monoclinic copper gallium oxide CuGaO [C2/m, #12] by r²SCAN -> volume 11.4 A^3/atom
tetragonal Be3Ni8Mn2Th4Si3As4N4 [I4/mmm, #139] by r²SCAN -> volume 14.7 A^3/atom
In3C2 [Pmmm] by r²SCAN -> volume 19.6 A^3/atom
Ru2BeO [P3m1] by r²SCAN -> volume 10.4 A^3/atom
tetragonal Cu3AsP [P42/nmc, #137] by r²SCAN+rVV10 -> volume 15.7 A^3/atom
orthorhombic ordered K0.75Li0.25Ge [Pnma, #62] by r²SCAN -> volume 29.4 A^3/atom
hexagonal TiSi2N4 [P63/mmc, #194] by r²SCAN -> volume 10.5 A^3/atom
orthorhombic barium zirconium tin oxide BaZrSnO5 [Pnma, #62] by r²SCAN -> volume 13.8 A^3/atom
cubic cobalt aluminum silicide CoAlSi [F-43m, #216] by r²SCAN -> volume 13.5 A^3/atom
triclinic manganese gold fluoride MnAuF3 [P1, #1] by r²SCAN+U -> volume 14.0 A^3/atom
monoclinic La3SrSbSe4 [P21/m, #11] by r²SCAN -> volume 30.7 A^3/atom
orthorhombic CoTe2 [Pnnm, #58] by r²SCAN+D4 -> volume 22.1 A^3/atom; vs observed: volume = 21.60 Å³/atom (diffraction)
monoclinic Sc2SiTe5 [C2/m, #12] by r²SCAN+rVV10 -> volume 30.5 A^3/atom
orthorhombic Mn2AgTlCs4Cl12 [Cmmm, #65] by HSE06 -> volume 30.2 A^3/atom
rhombohedral sodium lead selenide Na3PbSe [R-3m, #166] by r²SCAN+rVV10 -> volume 27.8 A^3/atom
NbVAsP [P21/m] by r²SCAN -> volume 16.1 A^3/atom